Relaxed structures from a DFT study of Ti on W's site in WS2 (P63/mmc)

They can include metastable forms and reference structures, such as a clean host or a free molecule. Learned potentials proposed many of the starting structures, and made any amorphous part.

A periodic cell (S36TiW17), relaxed in HSE06:
54
Lattice="9.5115 0 0 4.7557 8.2372 0 0 0 12.4942" pbc="T T T"
S 1.601 0.908 1.593
S 4.761 0.915 1.574
S 7.919 0.913 1.589
S 3.166 3.661 1.578
S 6.349 3.665 1.581
S 9.512 3.679 1.592
S 4.761 6.414 1.583
S 7.936 6.414 1.575
S 11.097 6.416 1.574
W 3.175 1.817 3.117
W 6.329 1.821 3.116
Ti 9.501 1.823 3.117
W 4.748 4.571 3.116
W 7.93 4.592 3.116
W 11.086 4.589 3.116
W 6.355 7.316 3.116
W 9.509 7.321 3.117
W 12.667 7.317 3.117
S 1.599 0.909 4.641
S 7.92 0.913 4.644
S 9.512 3.68 4.64
S 4.761 6.414 4.649
S 4.761 0.916 4.66
S 3.167 3.663 4.654
S 6.348 3.666 4.651
S 7.934 6.414 4.658
S 11.098 6.415 4.66
S 3.171 1.828 7.823
S 6.343 1.828 7.823
S 9.512 1.829 7.822
S 4.756 4.575 7.824
S 7.928 4.574 7.823
S 11.097 4.574 7.822
S 6.342 7.322 7.823
S 9.513 7.321 7.823
S 12.683 7.322 7.822
W 1.59 0.92 9.371
W 4.761 0.921 9.371
W 7.932 0.921 9.371
W 3.175 3.665 9.371
W 6.347 3.665 9.371
W 9.517 3.665 9.37
W 4.761 6.412 9.371
W 7.931 6.411 9.371
W 11.102 6.411 9.37
S 3.169 1.832 10.92
S 6.341 1.831 10.919
S 9.511 1.832 10.919
S 4.754 4.578 10.918
S 7.927 4.577 10.918
S 11.095 4.578 10.919
S 6.34 7.325 10.919
S 9.512 7.324 10.918
S 12.681 7.325 10.919

A periodic cell (S36TiW17, net moment 2 μB), relaxed in HSE06 with forces of up to 0.19 eV/Å left:
54
Lattice="9.5115 0 0 4.7557 8.2372 0 0 0 12.4942" pbc="T T T"
S 1.595 0.905 1.578
S 4.752 0.916 1.568
S 7.92 0.911 1.587
S 3.177 3.666 1.575
S 6.35 3.662 1.578
S 9.508 3.679 1.578
S 4.76 6.421 1.579
S 7.942 6.414 1.566
S 11.09 6.405 1.566
W 3.171 1.833 3.118
W 6.314 1.823 3.12
Ti 9.513 1.831 3.118
W 4.758 4.58 3.118
W 7.933 4.597 3.119
W 11.096 4.576 3.118
W 6.368 7.315 3.116
W 9.513 7.323 3.118
W 12.655 7.302 3.115
S 7.919 0.912 4.647
S 1.596 0.905 4.656
S 4.751 0.915 4.668
S 3.177 3.668 4.661
S 6.351 3.663 4.658
S 9.507 3.679 4.658
S 4.759 6.421 4.654
S 7.94 6.416 4.669
S 11.092 6.406 4.669
S 3.171 1.83 7.822
S 6.341 1.829 7.822
S 9.511 1.83 7.821
S 4.756 4.575 7.822
S 7.927 4.575 7.822
S 11.096 4.575 7.821
S 6.341 7.322 7.822
S 9.511 7.322 7.823
S 12.683 7.323 7.821
W 1.589 0.92 9.37
W 4.76 0.921 9.371
W 7.932 0.92 9.37
W 3.175 3.665 9.37
W 6.346 3.665 9.37
W 9.516 3.665 9.37
W 4.76 6.412 9.37
W 7.93 6.411 9.37
W 11.102 6.411 9.369
S 3.169 1.831 10.918
S 6.342 1.831 10.918
S 9.511 1.831 10.918
S 4.755 4.577 10.917
S 7.926 4.576 10.917
S 11.096 4.577 10.917
S 6.341 7.324 10.917
S 9.511 7.322 10.916
S 12.681 7.323 10.917

A periodic cell (S36TiW17, charge +1, net moment 1 μB), relaxed in DD-RSH-CAM:
54
Lattice="9.5115 0 0 4.7557 8.2372 0 0 0 12.4942" pbc="T T T"
S 1.598 0.902 1.586
S 4.754 0.917 1.572
S 7.921 0.911 1.595
S 3.177 3.665 1.573
S 6.353 3.661 1.579
S 9.507 3.682 1.586
S 4.761 6.421 1.579
S 7.944 6.415 1.563
S 11.091 6.405 1.568
W 3.172 1.831 3.119
W 6.313 1.822 3.121
Ti 9.512 1.83 3.118
W 4.756 4.576 3.118
W 7.93 4.605 3.12
W 11.094 4.579 3.117
W 6.372 7.308 3.115
W 9.511 7.322 3.118
W 12.654 7.301 3.115
S 1.597 0.904 4.649
S 7.92 0.913 4.641
S 4.751 0.917 4.666
S 3.175 3.669 4.663
S 6.353 3.664 4.659
S 9.506 3.683 4.651
S 4.76 6.422 4.655
S 7.942 6.419 4.673
S 11.093 6.408 4.667
S 3.171 1.828 7.822
S 6.34 1.827 7.822
S 9.511 1.828 7.821
S 4.756 4.573 7.822
S 7.927 4.574 7.821
S 11.095 4.573 7.82
S 6.341 7.32 7.821
S 9.511 7.321 7.822
S 12.683 7.321 7.82
W 1.59 0.92 9.369
W 4.761 0.921 9.371
W 7.932 0.92 9.369
W 3.175 3.666 9.369
W 6.347 3.665 9.369
W 9.516 3.666 9.369
W 4.761 6.413 9.369
W 7.931 6.412 9.369
W 11.102 6.411 9.368
S 3.167 1.831 10.919
S 6.341 1.831 10.918
S 9.51 1.831 10.918
S 4.754 4.578 10.916
S 7.925 4.577 10.917
S 11.095 4.578 10.917
S 6.34 7.324 10.918
S 9.511 7.322 10.917
S 12.679 7.323 10.917

A periodic cell (S36TiW17), relaxed in DD-RSH-CAM:
54
Lattice="9.5115 0 0 4.7557 8.2372 0 0 0 12.4942" pbc="T T T"
S 1.6 0.909 1.593
S 4.762 0.917 1.574
S 7.921 0.914 1.589
S 3.166 3.662 1.575
S 6.349 3.666 1.58
S 9.512 3.68 1.594
S 4.761 6.414 1.58
S 7.936 6.415 1.573
S 11.098 6.416 1.573
W 3.176 1.818 3.118
W 6.329 1.822 3.117
Ti 9.5 1.821 3.118
W 4.746 4.569 3.117
W 7.927 4.595 3.117
W 11.088 4.589 3.117
W 6.355 7.312 3.117
W 9.51 7.322 3.118
W 12.668 7.315 3.118
S 1.599 0.908 4.642
S 7.922 0.913 4.646
S 9.512 3.68 4.641
S 4.762 0.916 4.662
S 3.167 3.662 4.66
S 6.349 3.666 4.655
S 4.761 6.413 4.655
S 7.935 6.415 4.662
S 11.098 6.415 4.662
S 3.17 1.828 7.819
S 6.342 1.829 7.819
S 9.512 1.829 7.819
S 4.755 4.575 7.82
S 7.927 4.574 7.819
S 11.096 4.575 7.818
S 6.341 7.322 7.82
S 9.512 7.322 7.819
S 12.682 7.322 7.819
W 1.59 0.92 9.37
W 4.761 0.92 9.37
W 7.931 0.92 9.37
W 3.174 3.665 9.37
W 6.346 3.665 9.37
W 9.516 3.665 9.369
W 4.761 6.412 9.37
W 7.931 6.412 9.37
W 11.102 6.411 9.369
S 3.169 1.831 10.921
S 6.341 1.831 10.921
S 9.511 1.831 10.92
S 4.754 4.577 10.919
S 7.926 4.577 10.92
S 11.094 4.577 10.92
S 6.34 7.324 10.921
S 9.511 7.323 10.92
S 12.681 7.324 10.921

A periodic cell (S36TiW17, charge -1, net moment 1 μB), relaxed in DD-RSH-CAM:
54
Lattice="9.5115 0 0 4.7557 8.2372 0 0 0 12.4942" pbc="T T T"
S 1.597 0.912 1.586
S 4.761 0.917 1.567
S 7.922 0.915 1.583
S 3.168 3.663 1.575
S 6.348 3.666 1.577
S 9.513 3.677 1.587
S 4.761 6.413 1.577
S 7.934 6.414 1.573
S 11.097 6.416 1.568
W 3.18 1.821 3.119
W 6.326 1.825 3.119
Ti 9.502 1.823 3.119
W 4.75 4.572 3.118
W 7.925 4.59 3.119
W 11.092 4.591 3.119
W 6.35 7.314 3.118
W 9.511 7.323 3.119
W 12.67 7.312 3.118
S 1.597 0.911 4.651
S 4.762 0.916 4.67
S 7.923 0.914 4.654
S 3.168 3.662 4.662
S 6.348 3.666 4.66
S 9.513 3.676 4.65
S 4.761 6.412 4.66
S 7.934 6.414 4.664
S 11.098 6.415 4.669
S 3.17 1.83 7.817
S 6.341 1.83 7.817
S 9.511 1.83 7.816
S 4.755 4.576 7.818
S 7.926 4.576 7.817
S 11.096 4.576 7.817
S 6.341 7.322 7.817
S 9.512 7.322 7.818
S 12.682 7.322 7.817
W 1.589 0.92 9.369
W 4.76 0.92 9.369
W 7.931 0.92 9.369
W 3.174 3.665 9.369
W 6.346 3.665 9.369
W 9.516 3.665 9.369
W 4.76 6.411 9.369
W 7.931 6.411 9.369
W 11.102 6.411 9.369
S 3.17 1.83 10.921
S 6.341 1.83 10.921
S 9.511 1.831 10.921
S 4.755 4.576 10.92
S 7.926 4.576 10.92
S 11.096 4.576 10.921
S 6.34 7.323 10.921
S 9.512 7.322 10.92
S 12.682 7.323 10.921

A periodic cell (S36TiW17, charge -2), relaxed in DD-RSH-CAM:
54
Lattice="9.5115 0 0 4.7557 8.2372 0 0 0 12.4942" pbc="T T T"
S 1.607 0.909 1.591
S 4.779 0.907 1.573
S 7.945 0.909 1.591
S 3.187 3.653 1.589
S 6.363 3.656 1.589
S 9.532 3.657 1.591
S 4.778 6.401 1.59
S 7.949 6.403 1.59
S 11.116 6.405 1.576
W 3.201 1.815 3.134
W 6.34 1.819 3.134
Ti 9.523 1.816 3.134
W 4.77 4.565 3.134
W 7.941 4.572 3.134
W 11.114 4.579 3.133
W 6.362 7.307 3.134
W 9.53 7.314 3.134
W 12.69 7.299 3.134
S 1.608 0.908 4.677
S 4.778 0.906 4.694
S 7.945 0.907 4.677
S 3.187 3.653 4.678
S 6.363 3.656 4.678
S 9.532 3.657 4.677
S 4.778 6.401 4.678
S 7.95 6.403 4.678
S 11.116 6.404 4.69
S 3.169 1.831 7.818
S 6.341 1.831 7.817
S 9.511 1.831 7.816
S 4.755 4.577 7.818
S 7.926 4.576 7.818
S 11.095 4.576 7.817
S 6.34 7.323 7.818
S 9.511 7.323 7.819
S 12.682 7.323 7.817
W 1.589 0.92 9.37
W 4.76 0.92 9.371
W 7.931 0.92 9.37
W 3.174 3.665 9.37
W 6.345 3.665 9.37
W 9.515 3.665 9.371
W 4.759 6.411 9.37
W 7.93 6.411 9.37
W 11.101 6.411 9.37
S 3.17 1.83 10.923
S 6.342 1.83 10.924
S 9.511 1.83 10.924
S 4.755 4.576 10.923
S 7.926 4.575 10.923
S 11.096 4.576 10.923
S 6.34 7.322 10.923
S 9.511 7.321 10.922
S 12.682 7.322 10.924

A periodic cell (S36TiW17, charge +2), relaxed in DD-RSH-CAM:
54
Lattice="9.5115 0 0 4.7557 8.2372 0 0 0 12.4942" pbc="T T T"
S 7.953 6.414 1.55
S 1.599 0.894 1.587
S 4.75 0.919 1.569
S 7.916 0.905 1.599
S 3.183 3.667 1.569
S 6.354 3.659 1.575
S 9.503 3.693 1.59
S 4.761 6.428 1.572
S 11.085 6.398 1.564
W 3.171 1.839 3.117
W 6.305 1.823 3.124
Ti 9.518 1.837 3.119
W 4.761 4.582 3.117
W 7.921 4.618 3.122
W 11.102 4.574 3.118
W 6.384 7.292 3.108
W 9.511 7.322 3.117
W 12.647 7.292 3.107
S 1.605 0.893 4.642
S 7.912 0.911 4.634
S 9.501 3.687 4.65
S 4.745 0.917 4.666
S 3.18 3.673 4.665
S 6.354 3.663 4.664
S 4.759 6.429 4.654
S 7.947 6.423 4.683
S 11.091 6.404 4.668
S 3.173 1.83 7.827
S 6.338 1.827 7.827
S 9.51 1.829 7.826
S 4.756 4.573 7.827
S 7.927 4.575 7.826
S 11.094 4.572 7.825
S 6.34 7.319 7.826
S 9.509 7.322 7.828
S 12.683 7.322 7.825
W 1.591 0.919 9.369
W 4.761 0.922 9.374
W 7.933 0.921 9.371
W 3.177 3.666 9.371
W 6.347 3.665 9.37
W 9.516 3.667 9.373
W 4.761 6.413 9.371
W 7.932 6.412 9.371
W 11.103 6.41 9.368
S 3.165 1.83 10.916
S 6.343 1.831 10.916
S 9.51 1.829 10.915
S 4.753 4.578 10.914
S 7.923 4.577 10.915
S 11.097 4.578 10.915
S 6.341 7.323 10.915
S 9.51 7.319 10.914
S 12.678 7.321 10.914

A periodic cell (S36TiW17, net moment 2 μB), relaxed in DD-RSH-CAM:
54
Lattice="9.5115 0 0 4.7557 8.2372 0 0 0 12.4942" pbc="T T T"
S 1.594 0.905 1.579
S 4.75 0.917 1.565
S 7.924 0.914 1.591
S 3.178 3.668 1.571
S 6.351 3.662 1.577
S 9.507 3.679 1.577
S 4.76 6.422 1.579
S 7.944 6.416 1.564
S 11.09 6.404 1.563
W 3.173 1.837 3.119
W 6.307 1.822 3.12
Ti 9.517 1.836 3.119
W 4.759 4.579 3.118
W 7.934 4.6 3.119
W 11.099 4.575 3.118
W 6.372 7.313 3.117
W 9.514 7.324 3.119
W 12.649 7.297 3.117
S 7.923 0.914 4.646
S 1.595 0.905 4.657
S 4.75 0.916 4.672
S 3.178 3.668 4.666
S 6.351 3.662 4.661
S 9.507 3.679 4.66
S 4.759 6.421 4.657
S 7.943 6.417 4.673
S 11.091 6.404 4.673
S 3.171 1.829 7.819
S 6.34 1.829 7.819
S 9.511 1.829 7.818
S 4.756 4.575 7.819
S 7.926 4.575 7.818
S 11.096 4.574 7.818
S 6.34 7.321 7.819
S 9.511 7.322 7.819
S 12.682 7.322 7.818
W 1.589 0.92 9.369
W 4.76 0.92 9.37
W 7.931 0.92 9.369
W 3.175 3.665 9.369
W 6.346 3.665 9.369
W 9.516 3.665 9.369
W 4.76 6.412 9.369
W 7.93 6.411 9.369
W 11.101 6.411 9.368
S 3.168 1.83 10.92
S 6.341 1.83 10.92
S 9.51 1.83 10.92
S 4.755 4.577 10.919
S 7.926 4.576 10.919
S 11.096 4.577 10.919
S 6.34 7.322 10.919
S 9.511 7.321 10.919
S 12.681 7.322 10.919
